PBEsol gives Sr₂As₂O₂TeSe₂ in C2/m an enthalpy of formation of -1.41 eV/atom.
r²SCAN+D3(BJ) predicts that NaNO2 in Imm2 has an enthalpy of formation of -0.97 eV/atom. When it is measured, the formation enthalpy is -358.65 kJ/mol (298 K).
MACE-MPA-0 (machine-learned potential) gives V₃Co₂Ir in C2/m a VRH shear modulus G of 79.21 GPa, a VRH Young's modulus of 211.5 GPa, a highest zone-center phonon frequency of the computed cell of 252.3 cm^-1, a mixing energy relative to VIr and VCo in the P4/mmm structure of -19.56 meV per atom, a ν_VRH of 0.335 and a longitudinal sound speed in the polycrystalline material of 5.578 km/s.
r2SCAN gives Al5P2AsN2 in I-4m2 a static εr of 11.3.
PBEsol predicts that NiP in Cmcm has a volume per atom of 11.8 Å³ per atom. Experimentally, NiP (Pbca) has a volume of 12.72 Å³/atom (diffraction).
PBEsol predicts that CaNiCu₂ in R3m has a directionally averaged resistivity–mean free path product of 11.93 10⁻¹⁶ Ω m², a (ρλ)_ab of 9.715 10⁻¹⁶ Ω m², a bulk resistivity × MFP, c direction of 21.95 10⁻¹⁶ Ω m², a ν_VRH of 0.298, a longitudinal sound speed in the polycrystalline material of 4.596 km/s and a transverse acoustic velocity vT in polycrystalline form of 2.467 km/s.
r2SCAN predicts that Zr₈FeNi₃ in P422 has a D_calc of 7.248 g/cc, a nearest-neighbor distance averaged over all atoms of 2.702 angstrom, a lattice constant a of 6.391 angstrom, a cell length c of 5.394 angstrom, an average nearest-neighbor distance around Ni (CN = 10) of 2.735 angstrom and an average nearest-neighbor distance around Fe (CN = 10) of 2.703 angstrom.
PBEsol gives RhB in I4/mmm (remark: doubtful: it relaxed to a cell whose proportions differ from the given one's by over 8%) a volume per atom of 11.7 Å³ per atom.